DFT results

## Gd2CuO4 (I4/mmm, no. 139), r²SCAN-relaxed geometry
PBEsol+U results
remark: on the structure from r²SCAN, of the electrons alone, at long wavelengths
n: 2.63
birefringence magnitude: 0.650

## Dy3Ga5O12 (Ia-3d)
DFT (LDA) results
remark: of the electrons alone, at long wavelengths
n: 2.04
birefringence magnitude: 0.000

## BaSO4 (Pnma)
revPBE+D3 results
remark: of the electrons alone, at long wavelengths
n: 1.68
birefringence magnitude: 0.0143
observed: refractive index 1.636 (barite), size of the birefringence 0.012 (baryte, single crystal, at 589 nm)

## CdTe
revPBE+D3 results
remark: of the electrons alone, at long wavelengths
n: 2.89
birefringence magnitude: 0.000
observed: refractive index 2.84 (at 1000 nm, 295 K)